First-principles data

CrMn3O6 (R3)
functional: TPSS
density of states within about 0.2 eV of the Fermi energy: 0.461 states/eV per atom
spin polarisation near the Fermi level: 99.85 %
maximum local spin moment: 4.008 μ_B

InGa2PAs2 (P3m1), ε_[11-20] = +3%, uniaxial
functional: PET-OMat-S (machine-learned potential)
min. optical phonon freq. at Γ (imag. as negative): 44.15 cm-1

WMo3S5Se3 (Pm), +6.75% shear strain between [010] and [001]
functional: PET-OMat-S+D3(BJ) (machine-learned potential)
min. optical phonon freq. at Γ (imag. as negative): 16.75 cm-1

In6Se7 (P21/m), -2% uniaxial strain along [100]
functional: DFT (r2SCAN)
unit-cell parameter a: 9.334 Å
cell parameter along the b axis: 4.112 Å
length of lattice vector c: 18.04 Å
volumetric mass density: 6.059 g/cm³
average nearest-neighbor distance ⟨dNN⟩: 2.724 Å
minimum first-shell distance around Se: 2.649 Å
observed: In6Se7 (P21/m): a = 9.433, b = 4.068 Å (300 K, powder X-ray diffraction, on the paper's own axes)

WTaSe2Te2 (P-6m2), ε_[1-100] = -0.8%, uniaxial
functional: rev-vdW-DF2
density of states within about 0.2 eV of the Fermi energy: 0.552 states/eV per atom
energy relative to the unstrained structure: 0.726 meV atom⁻¹
longitudinal stress in uniaxial tension (+) or compression (−): -1.070 GPa

BaSrZrPbO6 (Pmmm), on the lattice of BaSrZrTiO6
functional: DFT (PBE)
average nearest-neighbor distance ⟨dNN⟩: 2.198 Å
mean distance d_avg of the 6 nearest atoms from the Pb site: 2.069 Å

NbWO5 (I4mm)
functional: DFT (PBEsol)
ΔHf: -2.25 eV atom⁻¹

BaBrI (F-43m), at 4 GPa
functional: GW (G₀W₀@PBE)
calculated bandgap: 5.66 eV
observed: BaBrI (Pnma) at ambient pressure: band gap 5.58 eV (measured exciton peak)